DFT results

* Ba3NAs (Pm-3m), +0.5% uniaxial strain along [111]: DFT-PBEsol lowest optical-branch frequency at the BZ center (negative for an imaginary mode) -225.0 cm^-1
* ordered Mg₀.₇₅Zn₀.₂₅O (Pm3̄m, #221): DFT-r2SCAN (remark: doubtful: it includes the strain energy of another functional's geometry) total-energy difference E − E_C2/m 0.35 meV/atom
* cobalt monosilicide (P6₃/mmc, #194): DFT-PBEsol average DOS within approximately ±0.2 eV of the Fermi level 0.489 states/eV per atom, Fermi-surface average of v_F 5.429 10⁵ m/s, arithmetic mean of the Voigt and Reuss shear moduli 46.88 GPa, VRH-averaged elastic modulus E 130.4 GPa, total-energy difference E − E_P213 279.9 meV/atom
* SnZnSi₂O₆ (C2/c, #15), +2.25% biaxial strain in the (100) plane, other dimensions held: CHGNet 0.3.0 (machine-learned potential) strain-induced change in total energy 5.546 meV/atom, ⟨σ_∥⟩ (tension positive) 2.667 GPa
* PdNiTe₂Se₂ (P2/m, #10): DFT (LDA) formation enthalpy -0.3 eV atom⁻¹
* Rb2K3Cl5 (C2/m), +2% biaxial strain in the (001) plane, other dimensions held: DFT-PBEsol strain-induced change in total energy 1.701 meV/atom, ⟨σ_∥⟩ (tension positive) 0.882 GPa
* Hf₂ZrC₃ (Cmmm, #65): DFT (LDA) computed energy gap 0.0 eV
* ordered In₀.₅Al₀.₅As (P3m1, #156): DFT-PBE K_0 57 GPa
* In₃P₂Sb (P3m1, #156): DFT (LDA) second-order elastic constant C44 24.38 GPa, polycrystalline Poisson's ratio ν (Hill average) 0.301, Vickers hardness (empirical model) 4.127 GPa, polycrystalline longitudinal sound velocity 4.265 km s⁻¹, polycrystalline transverse sound velocity 2.275 km s⁻¹, elastic Debye temperature θ_D 250.1 K
* Al₄PSbAs₂ (I4̄, #82), +0.8% biaxial strain in the (001) plane: PBE0 computed energy gap 2.4 eV
* Zr2NiP (P21/m), +2.4% biaxial strain in the (001) plane: AM05 average DOS within approximately ±0.2 eV of the Fermi level 0.805 states/eV per atom
* arsenic(III) iodide (R3̄, #148): r2SCAN+D3(BJ) electron band mass 0.69 mₑ
* Hf₂ZrTiN₄ (Cmmm, #65), at 8 GPa: DFT-PBEsol atomic volume 11 Å³ per atom
* wurtzite zinc telluride (P6₃mc, #186): PET-MAD-S 1.6+D3(BJ) (machine-learned potential) lowest optical-branch frequency at the BZ center (negative for an imaginary mode) 45.15 cm^-1
* PbBi (P4/mmm, #123): DFT-PBE (remark: doubtful: the k-mesh, or the interpolation on it, may be too coarse) cell parameter a 3.534 Å, unit cell dimension c 5.173 Å, mean NN distance 3.534 Å, smallest first-neighbour distance of lead 3.534 Å, longest Pb bond length in the first coordination shell 3.597 Å
* rutile GeO2 (P42/mnm): PET-MAD-S 1.6 (machine-learned potential) atomic volume 9 Å³ per atom; vs lab value: volume = 9.26 Å³/atom (diffraction)